How well do first-principles methods describe C2H4N6O2 (C2/c)?

Volume
- calculated, r2SCAN+rVV10: 9.47 Å³/atom
- measured: 9.95 Å³/atom (150 K, diffraction)